| Crystal | Symmetry | System | Functional | Remark | Result | experiment |
|---|---|---|---|---|---|---|
| TiTaNbN3 | Pmm2, #25 | neutral Ta-on-Ti antisite, 24-atom cell, from the pure elements | revPBE | doubtful: it includes the strain energy of another functional's geometry | E_f 0.62 eV | - |
| HfZrN2 (010) | C2/m, #12 | 4.8 Å film | PET-OMAD-S (machine-learned potential) | - | surface formation energy 2.93 J/m² | - |
| TiSe | Pnma | (001) surface, 6.3 Å film | DFT-LDA | - | work function φ 4.23 eV | - |
| HfTiW4 | F-43m, #216 | neutral vacant Ti site, 24-atom cell | GGA-PBE | - | mean radial shift ⟨Δr⟩ of the defect's first neighbours (negative if inward) 0.006 Å; largest host-atom relaxation distance 0.009 Å | - |
| Sn3GeO8 | P2/m, #10 | neutral Ge-on-Sn antisite (site 1 of 2), 24-atom cell | HSE06@PBE | - | theoretical widest DOS gap near the Fermi level EF 2.344 eV; theoretical energy gap between occupied and unoccupied states 2.344 eV | - |
| body-centered cubic Au | - | - | optB88-vdW | - | mean Fermi velocity ⟨vF⟩ 14.05 10⁵ m/s | - |
| Ni3Sn4 (110) | C2/m, #12 | 3.9 Å film | DFT-LDA | - | density of states N(E) averaged over approximately EF ± 0.2 eV 0.790 states/eV per atom | - |
| SiO2 | Cc | (010) surface, 8.7 Å film | GGA-PBEsol | - | surface formation energy 1.83 J/m² | SiO2 (phase not stated): mean surface energy = 0.287 J/m² (surface free energy in vacuo) |
| AgIn | - | slab model of the (100) surface, about 7 Å thick (on the ordered crystal's own axes) | DFT-LDA | - | density of states N(E) averaged over approximately EF ± 0.2 eV 0.433 states/eV per atom | - |
| rutile SnO2 | - | - | GGA-PBEsol | - | theoretical widest DOS gap near the Fermi level EF 0.331 eV; theoretical energy gap between occupied and unoccupied states 0.331 eV | band gap = 3.6 eV (bulk) |
| TiTaAl4 (010) | Amm2, #38 | 5.8 Å film | r²SCAN | - | surface formation energy 1.96 J/m² | - |
| GaAl4P5 | R3m, #160 | - | r²SCAN | - | theoretical bandgap 1.84 eV | - |
| IrCu2Al3 | Cmmm, #65 | - | GGA-PBE | doubtful: it includes the strain energy of another functional's geometry | heat of formation -0.44 eV atom⁻¹ | - |
| ZrSi5C6 | R3, #146 | neutral Si-on-C antisite (site 2 of 4), 24-atom cell, from the pure elements | GGA-PBEsol | doubtful: it includes the strain energy of another functional's geometry | E_f 2.87 eV | - |
| GaAl5PSb4As | Pm, #6 | - | GGA-PBE | - | me* 0.12 m0 | - |
| β-GaSe | P6_3/mmc, #194 | ultrathin sheet, 4 layers | r2SCAN+D3(BJ) | - | theoretical bandgap 1.60 eV | GaSe (P63/mmc): band gap = 3.0 eV (film, doped, 2 layers, 77 K, scanning tunnelling spectroscopy) |